PbSnS<sub>2</sub> (R-3m) by DFT (LDA) => density 6.783 g/cm³, mean distance to the nearest neighbour 2.862 Å, lattice constant a 4.071 Å, lattice constant c 19.96 Å, mean distance from the S site to its 6 nearest neighbours 2.880 Å; vs lab value: PbSnS2 (teallite, GeS type, Pnma): density 6.501 g/cm³ (298 K, X-ray diffraction)
PdNi (P-6m2), +0.75% biaxial strain in the (10-10) plane by CHGNet 0.3.0 (machine-learned potential) => energy relative to the unstrained cell 1.029 meV/atom, mean in-plane stress, positive in tension 1.649 GPa
InGa<sub>3</sub>Al<sub>2</sub>As<sub>6</sub> (P3m1) by TPSS => volume 24.2 Å³/atom
delafossite CuAlO2 (R-3m) by DFT-PBE => volume 10.3 Å³/atom; vs lab value: volume 10.04 Å³/atom (diffraction)
Co<sub>2</sub>NiSn (F-43m) by PW91 => net magnetic moment 0.67 μB/atom
cubic RbCdF3 (Pm-3m) by PBE+D4 => mean electron effective mass 0.43 m_e
In<sub>3</sub>AuSn (Cm), +2.4% biaxial strain in the (001) plane by DFT-PBEsol => longest distance from Sn to its first shell of neighbours 3.581 Å, strain normal to the (001) plane -2.043 %
YMnSi (P4/nmm) by DFT-PBEsol => volume 17.7 Å³/atom